Calculations on rhombohedral Ca<sub>3</sub>Ni<sub>7</sub>Cu<sub>2</sub> [#166] with DFT (r2SCAN) yield a log moment slope with log volume of 3.38 and a hydrostatic bulk modulus of 112 GPa.
Calculations on Co2Sc2O7 [I41/a] with r2SCAN+U yield a log moment slope with log volume of 1.43 and a hydrostatic bulk modulus of 229 GPa.
With DFT (r2SCAN), we obtain for hexagonal Ti<sub>6</sub>VSb<sub>2</sub> [#189] a log moment slope with log volume of 3.41 and a hydrostatic bulk modulus of 113 GPa.
Calculations on cubic TiMnRu<sub>2</sub> [#225] with DFT (r2SCAN) yield a log moment slope with log volume of 0.70 and a hydrostatic bulk modulus of 213 GPa.
Calculations on Zr2Co [I4/mcm] with DFT (r2SCAN) yield a log moment slope with log volume of 4.95 and a hydrostatic bulk modulus of 107 GPa. When it is measured, the bulk modulus is 100 GPa (tetragonal CuAl2-type, 303 K, high-pressure synchrotron XRD).
Calculations on tetragonal FePd<sub>2</sub>Cu [#139] with DFT (r2SCAN) yield a log moment slope with log volume of 0.20 and a hydrostatic bulk modulus of 179 GPa.
With r2SCAN+U, we obtain for triclinic MgMnV(PO<sub>4</sub>)<sub>2</sub>F<sub>2</sub> [#2] a log moment slope with log volume of 0.11 and a hydrostatic bulk modulus of 100 GPa.
Calculations on orthorhombic TiAu<sub>4</sub>In [#47] with DFT (r2SCAN) yield a log moment slope with log volume of 1.94 and a hydrostatic bulk modulus of 128 GPa.
With DFT (r2SCAN), we obtain for monoclinic NiRh<sub>6</sub>Zn [#12] a log moment slope with log volume of 2.19 and a hydrostatic bulk modulus of 245 GPa.
Calculations on monoclinic AlVW<sub>2</sub>O<sub>8</sub> [#13] with r2SCAN+U yield a log moment slope with log volume of 0.33 and a hydrostatic bulk modulus of 230 GPa.
Calculations on Eu2O2Te [I4/mmm] with DFT (r2SCAN) yield a log moment slope with log volume of 0.03 and a hydrostatic bulk modulus of 50.4 GPa.
Calculations on tetragonal YbFe<sub>2</sub>Ge<sub>2</sub> [#139] with DFT (r2SCAN) yield a log moment slope with log volume of 0.59 and a hydrostatic bulk modulus of 94.5 GPa. Experimentally, it has a bulk modulus of 161 GPa (powder, 295 K, synchrotron XRD in a diamond anvil cell to 53 GPa).
Calculations on tetragonal V<sub>3</sub>Te<sub>2</sub> [#139] with r2SCAN+rVV10 yield a log moment slope with log volume of 2.33 and a hydrostatic bulk modulus of 40.7 GPa.
Calculations on hexagonal Fe<sub>7</sub>Ge<sub>4</sub> [#187] with DFT (r2SCAN) yield a log moment slope with log volume of 0.79 and a hydrostatic bulk modulus of 138 GPa.
With DFT (r2SCAN), we obtain for Sc6C2S [P-31m] a log moment slope with log volume of 0.06 and a hydrostatic bulk modulus of 78.3 GPa.
Calculations on trigonal Ba<sub>3</sub>Mn<sub>2</sub>MoO<sub>9</sub> [#164] with r2SCAN+U yield a log moment slope with log volume of 0.33 and a hydrostatic bulk modulus of 142 GPa.
Calculations on rhombohedral TiF [#166] with r2SCAN+U+rVV10 yield a log moment slope with log volume of 1.22 and a hydrostatic bulk modulus of 50.3 GPa.
With DFT (r2SCAN), we obtain for hexagonal Ni<sub>3</sub>Pt [#194] a log moment slope with log volume of 1.23 and a hydrostatic bulk modulus of 200 GPa.
With DFT (r2SCAN), we obtain for Cr3C [Cmcm] a log moment slope with log volume of 3.92 and a hydrostatic bulk modulus of 142 GPa.
Calculations on tetragonal Rh<sub>2</sub>NiAl [#123] with DFT (r2SCAN) yield a log moment slope with log volume of 1.47 and a hydrostatic bulk modulus of 221 GPa.
Calculations on monoclinic Sc<sub>8</sub>TiGa<sub>2</sub> [#12] with DFT (r2SCAN) yield a log moment slope with log volume of 1.39 and a hydrostatic bulk modulus of 65.2 GPa.
With r2SCAN+U, we obtain for tetragonal MnSnO<sub>4</sub> [#119] a log moment slope with log volume of 0.81 and a hydrostatic bulk modulus of 170 GPa.
Calculations on trigonal Ce<sub>2</sub>O<sub>2</sub>S [#164] with DFT (r2SCAN) yield a log moment slope with log volume of 0.13 and a hydrostatic bulk modulus of 100 GPa.
With DFT (r2SCAN), we obtain for trigonal Ba<sub>2</sub>NiC<sub>2</sub> [#164] a log moment slope with log volume of 0.75 and a hydrostatic bulk modulus of 49.0 GPa.
Calculations on Sc3MnCu2 [P4/mmm] with DFT (r2SCAN) yield a log moment slope with log volume of 0.68 and a hydrostatic bulk modulus of 79.9 GPa.
Calculations on tetragonal Ti<sub>4</sub>Fe [#87] with DFT (r2SCAN) yield a log moment slope with log volume of 6.89 and a hydrostatic bulk modulus of 113 GPa.
Calculations on monoclinic SrNb<sub>5</sub>Se<sub>8</sub> [#12] with DFT (r2SCAN) yield a log moment slope with log volume of 3.25 and a hydrostatic bulk modulus of 83.7 GPa.
Calculations on tetragonal Ti<sub>5</sub>IrPd<sub>4</sub> [#123] with DFT (r2SCAN) yield a log moment slope with log volume of 1.05 and a hydrostatic bulk modulus of 175 GPa.
Calculations on cubic CuNiMn<sub>4</sub>Se<sub>8</sub> [#216] with DFT (r2SCAN) yield a log moment slope with log volume of 0.81 and a hydrostatic bulk modulus of 69.5 GPa.
Calculations on FeAl [P4/mmm] with DFT (r2SCAN) yield a log moment slope with log volume of 1.70 and a hydrostatic bulk modulus of 103 GPa. In experiments on FeAl (Pm-3m), the bulk modulus is 138 GPa (298 K, isothermal).
Calculations on orthorhombic VPd<sub>4</sub>Ag [#47] with DFT (r2SCAN) yield a log moment slope with log volume of 2.12 and a hydrostatic bulk modulus of 163 GPa.
Calculations on hexagonal Mo<sub>2</sub>Mn<sub>3</sub>Ni [#194] with DFT (r2SCAN) yield a log moment slope with log volume of 1.60 and a hydrostatic bulk modulus of 155 GPa.